DFT results

NiCu3Al4 [Cmmm] / vdW-DF2 (remark: doubtful: it includes the strain energy of another functional's geometry) / ΔH_f -0.23 eV per atom
TlH2N [P21/m], +0.5% isotropic strain within the (001) plane / B1WC / computed lowest direct band-gap energy E_dir 1.855 eV
MoP2 [Cmc21], pressure: 6 GPa / BEEF-vdW / electronic DOS in a window of about ±0.2 eV centered on the Fermi energy 0.168 states/eV per atom
Sr2Bi2O2Se3 [C2/m], pressure: 6 GPa / r2SCAN meta-GGA / atomic volume 22.3 Å³/atom [observed: Sr2Bi2O2Se3 (P21/c) at ambient pressure: volume = 24.33 Å³/atom (295 K, diffraction)]